First-principles data

We ran DFT-r2SCAN on NbTi4C4 (space group I4/m) and found that its net spin moment is 0.00 μB per atom.
We ran DFT-r2SCAN on NaO (space group Pm-3m) and found that its net spin moment is 0.50 μB per atom.
When Rh3Ca4 (space group I-43d) is calculated with DFT-r2SCAN, the net spin moment is 0.00 μB per atom.
When Be3ZnTe4 (space group P-43m) is calculated with DFT-HSE06, the net spin moment is 0.00 μB per atom.
We ran r²SCAN+rVV10 on GaEr3Te2 (space group Immm) (remark: 4f moments left out) and found that its net spin moment is 0.00 μB per atom.
We ran r²SCAN+U on triphylite (lithium iron phosphate) and found that its net spin moment is 0.00 μB per atom. Experiment gives it a saturation moment per atom of 0.6286 μB (orthorhombic olivine, single crystal, in a saturating field, 5 K, pulsed-field magnetization).
We ran DFT-HSE06 on V4Ni2O9 (space group Cc) and found that its net spin moment is 0.13 μB per atom.
We ran r²SCANh on α-zinc orthovanadate and found that its net spin moment is 0.00 μB per atom.
We ran DFT-r2SCAN on Sc6O (space group P-31m) and found that its net spin moment is 0.00 μB per atom.
When CuCd2GaSe2S2 (space group Cm) is calculated with r²SCAN+rVV10, the net spin moment is 0.00 μB per atom.
When Ba2Tl (space group I4/mmm) is calculated with vdW-DF3-opt2, the net spin moment is 0.00 μB per atom.
We ran DFT-HSE06 on PbAl4O8 (space group C2/m) and found that its net spin moment is 0.00 μB per atom.
When Na2TeO4 (space group P21/c) is calculated with r²SCAN+rVV10, the net spin moment is 0.00 μB per atom.
When NiV4(PO4)6 (space group P-1) is calculated with r²SCAN+U, the net spin moment is 0.00 μB per atom.
When CdMg (space group Pm-3m) is calculated with r²SCAN+rVV10, the net spin moment is 0.00 μB per atom.
When Ga2Sr3O6 (space group R3) is calculated with DFT-r2SCAN, the net spin moment is 0.00 μB per atom.
When ZrGeSb (space group P4/nmm) is calculated with r²SCAN+rVV10, the net spin moment is 0.00 μB per atom.
When skutterudite Co4KSb12 is calculated with DFT-r2SCAN, the net spin moment is 0.06 μB per atom.
We ran DFT-PBEsol on Ga4RhNi3 (space group P4/mmm) and found that its net spin moment is 0.00 μB per atom.
We ran r²SCAN+rVV10 on La6MoO12 (space group R-3) and found that its net spin moment is 0.00 μB per atom.
When Tl3NbSe4 (space group I-43m) is calculated with r²SCAN+rVV10, the net spin moment is 0.00 μB per atom.
We ran DFT-r2SCAN on full-Heusler SnHfNi2 (space group Fm-3m) and found that its net spin moment is 0.00 μB per atom.
When SrIrIn2 (space group Cmcm) is calculated with DFT-r2SCAN, the net spin moment is 0.00 μB per atom.
We ran HSE06+D3 on Bi2SeS2 (space group Pnma) and found that its net spin moment is 0.00 μB per atom.
When α-lithium orthoborate is calculated with r²SCAN+rVV10, the net spin moment is 0.00 μB per atom.
We ran DFT-HSE06 on NdAgOS (space group P4/nmm) (remark: 4f moments left out) and found that its net spin moment is 0.00 μB per atom.
When C15 Rh2La (space group Fd-3m) is calculated with DFT-r2SCAN, the net spin moment is 0.00 μB per atom.
When CdAg2SiS4 (space group I-4) is calculated with DFT-r2SCAN, the net spin moment is 0.00 μB per atom.
We ran DFT-r2SCAN on alpha-V3S and found that its net spin moment is 0.00 μB per atom.
When MoTaTi (space group P4/nmm) is calculated with DFT-r2SCAN (remark: the magnetic order is undecided), the net spin moment is 0.00 μB per atom.
We ran r²SCAN+rVV10 on HgBiCs2Br6 (space group Fm-3m) and found that its net spin moment is 0.00 μB per atom.
We ran DFT-r2SCAN on Zr4C3O (space group Cmmm) and found that its net spin moment is 0.00 μB per atom.